We ran PET-OMAD-S (machine-learned potential) on AuAgCuPt2Ba (#66) ((1+1) SL) and found that its V/N is 19.4 Å³/atom.

When RuFeSi4 (#51) ((2+2) SL) is calculated with PBEsol, the V/N is 13.2 Å³/atom.

When HfTiIr2 (Pmmm) (3 + 3 superlattice) is calculated with r2SCAN, the V/N is 16.1 Å³/atom.

We ran HSE06+D3(BJ) on Bi2Se2ICl (#156) ((1+1) SL) and found that its V/N is 30.4 Å³/atom.

We ran N12 on YLuGe2 (Pbcm) (2 + 2 superlattice) and found that its V/N is 21.0 Å³/atom.

We ran mBEEF on In4Ir (#69) and found that its V/N is 24.2 Å³/atom.

We ran r2SCAN on Mg4RhNi2Ag (R-3m) and found that its V/N is 14.9 Å³/atom.

We ran HSE06 on MgBaO4 (#5) and found that its V/N is 13.5 Å³/atom.

When RhTa (#51) is calculated with r2SCAN+rVV10, the V/N is 15.6 Å³/atom.

When Au2In3 (P-3m1) is calculated with PBEsol, the V/N is 22.6 Å³/atom.

We ran MACE-MPA-0 (machine-learned potential) on VB (#62) and found that its V/N is 9.1 Å³/atom. Measurements on VB (Cmcm) find a volume of 9.43 Å³/atom (diffraction).

When TiTa (#187) ((3+3) SL) is calculated with PET-MAD-S 1.6 (machine-learned potential), the V/N is 18.0 Å³/atom.

When Ta4ReWMnCr (Pmm2) (3 + 3 superlattice) is calculated with HSE06, the V/N is 15.5 Å³/atom.

When D023 Al3Zr is calculated with r2SCAN+rVV10, the V/N is 17.1 Å³/atom. Measurements on it find a volume of 17.34 Å³/atom (diffraction).

When PNCl2 (Cmc21) is calculated with r2SCAN+D3(BJ), the V/N is 22.5 Å³/atom. Experiment gives PNCl2 (Pnma) a volume of 22.48 Å³/atom (120 K, diffraction).

We ran PET-MAD-S 1.6 (machine-learned potential) on HfNbSi2C4 (Pm) (2 + 2 superlattice) and found that its V/N is 12.3 Å³/atom.